Simulation summary

Within r²SCAN, RhGe [Pnma] is found to have a volume of 15.1 A^3/atom. Experiment gives RhGe (Pnma) a volume of 15.01 Å³/atom (diffraction).
Within HSE06, ordered Rb0.5K0.5HSO3 [P-1] ((2,2) superlattice) is found to have a volume of 15.0 A^3/atom.
Hf2Zr2C [P4mm] (2 + 2 superlattice) was studied in r²SCAN, where its volume equals 19.3 A^3/atom.
ReSSe [F-43m] was studied in PET-MAD-S 1.6 (machine-learned potential), where its volume equals 18.9 A^3/atom.